ZrPtSi (zirconium platinum silicide) [Pnma, no. 62], +2.4% uniaxial strain along [100] by r2SCAN+SOC => cell volume per atom 16.5 Å^3/atom; vs experiment: unstrained ZrPtSi (Pnma): volume 16.17 Å³/atom (295 K, diffraction)
K2PtCl6-type Rb₂MoBr₆ by HSE => cell volume per atom 33.9 Å^3/atom
MgLa2Cu3Al4 [P-4m2] by PET-OMAD-S (machine-learned potential) (remark: doubtful: it relaxed to a cell whose proportions differ from the given one's by over 8%) => cell volume per atom 19.2 Å^3/atom
GeSi₁₃ [Cm, no. 8], +0.8% uniaxial strain along [010] by PET-OMAD-S (machine-learned potential) => cell volume per atom 20.3 Å^3/atom
intermetallic NdCuGa₃ [I4mm, no. 107] by LDA+U => cell volume per atom 17.4 Å^3/atom; vs experiment: volume 18.39 Å³/atom (293 K, diffraction)
Al₄NAs₃ [Amm2, no. 38], at 4 GPa by PET-OMat-S (machine-learned potential) => cell volume per atom 18.8 Å^3/atom
NaLi₂Rh₃S₆ (sodium lithium rhodium sulfide) [R-3, no. 148] by GGA-PBEsol => cell volume per atom 16.2 Å^3/atom
ZrS₃ (zirconium sulfide) [Cmcm, no. 63], +0.5% uniaxial strain along [001] by r2SCAN+D3(BJ) => cell volume per atom 21.2 Å^3/atom
Sn₄Se₃Te [Cmmm, no. 65] by mBEEF => cell volume per atom 28.4 Å^3/atom
MgAu₂F₁₂ (magnesium gold fluoride) [P-4m2, no. 115], at 1 GPa by DFT-LDA => cell volume per atom 13.6 Å^3/atom
NpRh₂Ge₂ (neptunium rhodium germanide) [I4/mmm, no. 139], +1.5% uniaxial strain along [001] by BEEF-vdW (remark: doubtful: the cell isn't fully relaxed) => cell volume per atom 18.4 Å^3/atom
intermetallic WCoRu₃ [Cm, no. 8], +0.5% uniaxial strain along [001] by r²SCAN => cell volume per atom 13.4 Å^3/atom
C₆H₃Cl₃ [C2/c, no. 15], at 1 GPa by r2SCAN+D3(BJ) => cell volume per atom 13.3 Å^3/atom
C₂F₆Se [P2₁/m, no. 11], at 3 GPa by rev-vdW-DF2 (remark: doubtful: two programs disagree under rev-vdW-DF2) => cell volume per atom 12.2 Å^3/atom
KAt [F-43m] by PET-MAD-S 1.6 (machine-learned potential) => cell volume per atom 70.2 Å^3/atom
Sn₄Pb₂STe₅ [P3m1, no. 156], +1.5% uniaxial strain along [11-20] by GGA-PBEsol => cell volume per atom 30.7 Å^3/atom
R-Nb2O5 [C2/m] by r2SCAN+rVV10 => cell volume per atom 13.9 Å^3/atom; vs experiment: volume 14.64 Å³/atom (diffraction)
Nb₃CN₂ [Immm, no. 71] by PET-OMAD-S (machine-learned potential) => cell volume per atom 10.7 Å^3/atom
intermetallic Ir₂Ga₅ [C2/c, no. 15], -2% uniaxial strain along [010] by PET-MAD-S 1.6 (machine-learned potential) => cell volume per atom 16.2 Å^3/atom
C₁₀H₆B₂F₄N₄ [C2/m, no. 12], at 2 GPa by r2SCAN+D3(BJ) => cell volume per atom 9.3 Å^3/atom; vs experiment: C10H6B2F4N4 (C2/m) at ambient pressure: volume 10.73 Å³/atom (150 K, diffraction)
intermetallic TiNbMoAl₂ [P-1, no. 2], +1% uniaxial strain along [001] by r²SCAN => cell volume per atom 16.2 Å^3/atom
TiNb₅Ge₃ (titanium niobium germanide) [R3, no. 146] by PET-OMat-S (machine-learned potential) => cell volume per atom 18.3 Å^3/atom
SnBi₂O₆ (tin bismuth oxide) [P-31m, no. 162], at 7.5 GPa by GGA-PBEsol => cell volume per atom 13.1 Å^3/atom
intermetallic TaNb₄Ru₅ [P2/m, no. 10], at 2.5 GPa by PET-OMat-S (machine-learned potential) => cell volume per atom 15.9 Å^3/atom
D022 VPt₃, +0.75% biaxial strain in the (100) plane by GGA-PBEsol => cell volume per atom 14.5 Å^3/atom; vs experiment: unstrained VPt3 (I4/mmm): volume 14.36 Å³/atom (diffraction)
Ca₂PbCl₆ (calcium lead chloride) [P-31c, no. 163] by PET-OMAD-S+D3(BJ) (machine-learned potential) => cell volume per atom 26.7 Å^3/atom
intermetallic WPd₂Pt [I4/mmm, no. 139], +3% biaxial strain in the (001) plane by MACE-MPA-0 (machine-learned potential) => cell volume per atom 15.7 Å^3/atom
VSe (vanadium selenide) [Pnma, no. 62] by PET-OMat-S (machine-learned potential) => cell volume per atom 16.1 Å^3/atom; vs experiment: VSe (P63/mmc): volume 16.59 Å³/atom (diffraction)
Pd3Si4 [C2/m] by GGA-PBEsol => cell volume per atom 15.5 Å^3/atom
KGaOTe [Pmm2, no. 25] by GGA-PBEsol => cell volume per atom 25.3 Å^3/atom
CuCNS [P6₃mc, no. 186], -2.4% uniaxial strain along [1-100] by GGA-PBEsol => cell volume per atom 16.5 Å^3/atom; vs experiment: unstrained CuCNS (Pbca): volume 16.53 Å³/atom (diffraction)
PtSbS [P2₁3, no. 198], at 6 GPa by LAK => cell volume per atom 20.4 Å^3/atom